We ran PBE+D3(BJ) on the potassium nitrate phase IV (010) surface (film thickness 5.3 Å) and found that its theoretical band gap is 3.5 eV. When the point defect Si_Al in AlCu (space group P-6m2, no. 187) (substituted fraction x = 1/18) is calculated with DFT-PBE, the lattice constant a is 2.782 Å, the lattice constant c is 4.094 Å, the average nearest-neighbor distance at the 12-coordinate dopant site is 2.680 Å and the relative change in volume per atom is -0.175 %. In the lab, Na2SiO3 (Cmc21) shows a volume of 12.58 Å³/atom (diffraction). When Na2SiO3 (space group Cmc21) is calculated with AM05, the average volume per atom is 13 Å³/atom. When the neutral point defect N_C in Zr3CN2 (space group I4/mmm, no. 139) (supercell of 30 atoms) is calculated with DFT-PBE, the average displacement of first-nearest-neighbor atoms away from the defect site is 0.007 Å and the maximum atomic displacement in the host lattice is 0.017 Å. We ran DFT-PBEsol on the MnP-type nickel monosilicide (100) surface (space group Pnma, no. 62) (film thickness 7.7 Å) and found that its average nearest-neighbor distance is 2.263 Å, its film thickness measured between the outermost atomic centers is 6.683 Å and its minimum interatomic distance is 2.230 Å. We ran DFT-r2SCAN on Y substituting for Sc in Sc3Al (space group P63/mmc) (5.56% Y) and found that its lattice constant a is 6.351 Å, its lattice constant c is 5.058 Å, its average nearest-neighbor distance at the 12-coordinate dopant site is 3.195 Å and its relative change in volume per atom is 1.444 %. We ran DFT-PBEsol on a (001)-oriented slab of Na3PS4 (sodium thiophosphate) (thickness ≈ 14 Å, indices referred to the ordered cell) and found that its ionisation energy is 5.7 eV. We ran SCAN on a neutral N vacancy (site 3 of 8) in SiGe5N8 (space group Pm) (28-atom cell, from the pure elements) (remark: doubtful: it includes the strain energy of another functional's geometry) and found that its energy of formation is 2.7 eV. We ran WC on a neutral P-on-N antisite (site 4 of 4) in B3N2P (space group Cm) (36-atom cell) and found that its theoretical width of the largest electronic gap close to E_F is 0.769 eV and its theoretical E_gap (HOMO-LUMO) is 0.769 eV. In the lab, undoped AlN (adamantine, P63mc) shows a band gap of 6.2 eV (300 K). We ran DFT-HSE06 on C substituting for N in wurtzite AlN (space group P63mc) (under -0.5% of biaxial strain in the (0001) plane, 25% C) and found that its theoretical width of the largest electronic gap close to E_F is 2.649 eV and its theoretical E_gap (HOMO-LUMO) is 0.000 eV. When the CoCu3 (111) surface (space group Pm-3m, no. 221) (film thickness 8.2 Å) is calculated with DFT-PBEsol, the mean density of states in a window of roughly ±0.2 eV centred on E_F is 1.180 states/eV per atom, the spin polarization P close to the Fermi level is -60.88 % and the highest spin magnetic moment among all atomic sites is 1.526 μB. We ran HSE06+D3(BJ)-ATM on Cs2TiBrCl5 (space group I4mm) and found that its theoretical band gap is 3.1 eV. When Sb6Se2Te7 (space group C2/m, no. 12) is calculated with r2SCAN+D3(BJ), the lattice constant a is 7.305 Å, the lattice parameter b is 12.69 Å and the lattice constant c is 10.48 Å. In experiments on ZrO2 (phase not stated), the electron affinity is 2.5 eV. When the (100) surface of ZrO2 (space group P42/nmc) (5.4 Å film) is calculated with DFT-PBE, the electron affinity is 2.3 eV. When the (001) surface of NbPdSi (space group Pnma) (11.1 Å film) is calculated with DFT-PBEsol, the mean density of states in a window of roughly ±0.2 eV centred on E_F is 0.673 states/eV per atom. In the lab, MgO (Fm-3m) shows an electron affinity of 0.85 eV. We ran LAK on the h-magnesium oxide (11-20) surface (space group P63/mmc, no. 194) (film thickness 5.2 Å) and found that its electron affinity is 2.2 eV.